HISS predicts that orthorhombic Co2PtNiAlSi in No. 24 has a calculated band gap Eg of 0.00 eV. DD-RSH-CAM gives CaHgC4N4S4 in I-4 a calculated band gap Eg of 4.78 eV. PBEsol predicts that trigonal B3GaAs4 in No. 156 (cell parameters taken from B3GaP4) has a calculated band gap Eg of 0.00 eV. MS2 predicts that tetragonal ZnSnP2 (zinc tin phosphide) in No. 115 has a calculated band gap Eg of 0.98 eV. When ZnSnP2 (I-42d) is measured, the band gap is 1.66 eV (298 K, direct). HSE06 gives orthorhombic Ti-Mo-Al compound Ti3Mo3Al2 in No. 25 (cell parameters taken from W3Mo3Al2) a calculated band gap Eg of 0.00 eV. HSEsol predicts that trigonal ZrSn2S2Se4 in No. 156 has a calculated band gap Eg of 1.15 eV. AM05 predicts that tetragonal copper indium phosphide Cu5InP in No. 123 has a calculated band gap Eg of 0.00 eV. HSE06 predicts that orthorhombic Pt2SeS in No. 69 (ε_[100] = -0.75%, uniaxial) has a calculated band gap Eg of 1.38 eV. HISS predicts that rhombohedral calcium bismuth oxide CaBiO3 in No. 146 (under 10 GPa) has a calculated band gap Eg of 3.91 eV. r2SCAN gives rhombohedral sodium molybdenum bromide Na2MoBr6 in No. 148 (ε_[11-20] = -3%, uniaxial) a calculated band gap Eg of 0.00 eV. HSE12 predicts that orthorhombic La-Y-Co compound LaYCo in No. 71 (ε_[100] = +1.6%, uniaxial) has a calculated band gap Eg of 0.00 eV. HSE06 predicts that orthorhombic RbHS (rubidium hydrosulfide) in No. 63 has a calculated band gap Eg of 4.19 eV. revPBE0 predicts that rhombohedral gallium aluminum nitride Ga2Al3N5 in No. 160 has a calculated band gap Eg of 4.96 eV. In experiments on Ga2Al3N5 (alloy, P63mc), the band gap is 5.0 eV (film, 10 K, band-edge photoluminescence peak). HSE06 gives orthorhombic Ca2SiS4 (calcium thiosilicate) in No. 40 a calculated band gap Eg of 4.22 eV. HSE06 gives trigonal Mg4Zn2S3Se3 in No. 156 (cell parameters taken from Cd4Zn2S3Se3) a calculated band gap Eg of 2.92 eV. HSE06 gives cubic Sr-Pt-Ag compound SrPt4Ag in No. 216 (cell parameters taken from CaPt4Ag) a calculated band gap Eg of 0.00 eV. HSE06 predicts that rock-salt lead selenide in No. 225 has a calculated band gap Eg of 0.78 eV. In the lab, it shows a band gap of 0.28 eV (direct). HSE06 predicts that rhombohedral HgGa4P4Se in No. 160 has a calculated band gap Eg of 1.66 eV. AM05 predicts that hexagonal titanium palladium silicide TiPdSi in No. 186 has a calculated band gap Eg of 0.00 eV. HSE12s gives tetragonal lanthanum ruthenium cobalt boride LaRuCoB2 in No. 119 a calculated band gap Eg of 0.00 eV. GW (G0W0@HSE06) gives HgBeZn2S2Se2 in P2 (+3% shear strain between [001] and [010]) a calculated band gap Eg of 2.43 eV. r2SCAN gives Pt5In in P2/m a calculated band gap Eg of 0.00 eV. HSEsol+SOC gives tetragonal yttrium palladium phosphide YPd3P in No. 107 a calculated band gap Eg of 0.00 eV. HSE06+D3 predicts that orthorhombic BSeCl in No. 38 ([010] axis strained by +2%, remaining dimensions unchanged) has a calculated band gap Eg of 2.97 eV. HSE06 predicts that YAgSe2 in Pmm2 has a calculated band gap Eg of 0.47 eV. HSE06 predicts that Ba3Se2Te in P-3m1 has a calculated band gap Eg of 2.46 eV. LDA gives trigonal HfSnS2Te2 in No. 156 a calculated band gap Eg of 0.00 eV. rev-vdW-DF2 gives trigonal KSi (potassium silicide) in No. 156 a calculated band gap Eg of 0.00 eV. mBEEF predicts that rhombohedral CsIF6 (cesium hexafluoroiodate(V)) in No. 166 has a calculated band gap Eg of 4.22 eV. OFR2 gives cubic Sr-Hf-Ir-Al compound SrHfIrAl in No. 216 a calculated band gap Eg of 0.79 eV. HSE06 gives orthorhombic Mg-Pt-Pd-Au compound MgPtPdAu in No. 47 a calculated band gap Eg of 0.00 eV. HSE06 predicts that hexagonal yttrium thallium selenide YTlSe2 in No. 194 (under biaxial strain of -2% in the (0001) plane) has a calculated band gap Eg of 1.79 eV.